DFT results

DFT-HSE06 predicts that monoclinic yttrium disulfide (P2₁/c) has a calculated minimum direct band gap of 1.822 eV. rev-vdW-DF2 predicts that a sheet of GaTeSiAs (P3m1) (2 layers) (remark: doubtful) has a calculated minimum direct band gap of 0.764 eV. MS0 gives the (11-20) surface of Cs2Rb2HgBi2 (R-3m) (15.9 Å film) a calculated minimum direct band gap of 0.513 eV. DFT-HSE06 predicts that monoclinic SnGeO₃ (P2₁/c) has a calculated minimum direct band gap of 2.965 eV and a harmonic average of the effective mass of holes over crystal directions of 1.246 m0. DFT-HSE06 gives monoclinic SrCa₅S₆ (C2/m) a calculated minimum direct band gap of 4.033 eV and a harmonic average of the effective mass of holes over crystal directions of 0.500 m0. DFT-HSE06 gives the (010) surface of GaTaO4 (Pna21) (9.3 Å film) a calculated minimum direct band gap of 4.930 eV. DFT (LDA) predicts that a free-standing 2D crystal of monoclinic BiAs₃S₆ (P2₁/m) (2 ML) has a calculated minimum direct band gap of 0.797 eV. revTPSS predicts that a triclinic BaI₄(100) slab (P1̄) (11.5 Å thick film) has a calculated minimum direct band gap of 1.693 eV. SOGGA gives a cubic CaCuBi(110) slab (F4̄3m) (4.7 Å thick film) (remark: doubtful: the gap is so narrow that the bands may be crossed or inverted) a calculated minimum direct band gap of 0.089 eV. DFT-PBEsol predicts that a trigonal CsPbBiCl₆(112̄0) slab (P312) (11.0 Å thick film) has a calculated minimum direct band gap of 3.261 eV. HISS gives the (100) surface of In2GaP2Sb (I-4m2) (6.3 Å film) a calculated minimum direct band gap of 1.072 eV. DFT-r2SCAN gives a trigonal CsLiSnCl₆(112̄0) slab (P312) (13.0 Å thick film) a calculated minimum direct band gap of 1.935 eV. DFT-PBEsol predicts that an orthorhombic PbSnS₂(010) slab (Pmmn) (8.8 Å thick film) has a calculated minimum direct band gap of 0.439 eV. DFT (LDA) gives a trigonal SrBeSbH(112̄0) slab (P3m1) (12.6 Å thick film) a calculated minimum direct band gap of 1.457 eV. DFT-HSE06 gives a tetragonal Cs₂CaCl₂I₂(100) slab (I4/mmm) (8.1 Å thick film) a calculated minimum direct band gap of 4.400 eV. HSEsol+SOC predicts that monoclinic OsRuP₄ (P2/m) has a calculated minimum direct band gap of 1.755 eV and a harmonic average of the effective mass of holes over crystal directions of 0.332 m0. HSE06@PBE predicts that wurtzite BP (P63mc) has a calculated minimum direct band gap of 3.600 eV. When BP (F-43m) is measured, the smallest direct gap is 4.25 eV (film, photo- and electroreflectance). DFT-HSE06 predicts that the (10-10) surface of Pb4S2SeTe (R-3m) (5.0 Å film) has a calculated minimum direct band gap of 1.455 eV. DFT-HSE06 gives an orthorhombic In₃NP₂(100) slab (Imm2) (7.9 Å thick film) a calculated minimum direct band gap of 1.711 eV. DFT-HSE06 predicts that a cubic Fr₂ScInCl₆(110) slab (Fm3̄m) (15.4 Å thick film) has a calculated minimum direct band gap of 4.092 eV. r2SCAN+rVV10 gives the (110) surface of MgZrN2 (I41/amd) (4.7 Å film) a calculated minimum direct band gap of 0.591 eV. DFT-HSE06 gives the (11-20) surface of CdHg3Se2Te2 (R3m) (6.7 Å film) a calculated minimum direct band gap of 1.550 eV. HSEsol+SOC gives a monoclinic Ag₅F₃Br₂(100) slab (C2/m) (15.4 Å thick film) a calculated minimum direct band gap of 1.102 eV. HSE12s gives the (100) surface of IrGeSe (P21) (11.2 Å film) a calculated minimum direct band gap of 0.439 eV. DFT-HSE06 gives the (11-20) surface of HgGeSe (P3m1) (3.9 Å film) a calculated minimum direct band gap of 1.758 eV. r2SCAN+SOC predicts that an orthorhombic ordered Pt₃Ge₁.₅Si₀.₅(010) slab (Amm2) (3.5 Å thick film) has a calculated minimum direct band gap of 0.251 eV. MS0 gives a monoclinic Cs₂SrZn₂Se₄(010) slab (C2/m) (6.3 Å thick film) a calculated minimum direct band gap of 1.210 eV. DFT-HSE06 predicts that a tetragonal Cs₄PtO₄(100) slab (I4/m) (8.5 Å thick film) has a calculated minimum direct band gap of 1.177 eV. HISS gives a slab model of the (100) surface of BaZnTiSe₄ (approximately 12 Å thick, indexed in the unit cell of the ordered structure) a calculated minimum direct band gap of 3.199 eV. HSEsol predicts that a free-standing 2D crystal of monoclinic ordered W₀.₅Mo₀.₅SSe (C2/m) (2 ML) has a calculated minimum direct band gap of 2.107 eV. In experiments on W0.5Mo0.5SSe (alloy, P63/mmc), the optical gap is 1.74 eV (nanostructure, UV-Vis absorbance). DFT (LDA) gives the (100) surface of Sr2Ca2SbBiO (I4mm) (9.5 Å film) a calculated minimum direct band gap of 0.472 eV. r2SCAN+D3(BJ)-ATM predicts that a monoclinic bismuth niobate(010) slab (C2/c) (16.8 Å thick film) has a calculated minimum direct band gap of 3.025 eV. Measurements on BiNbO4 (P-1) find an optical gap of 3.36 eV (at an unstated temperature, by diffuse reflectance, on a polycrystal).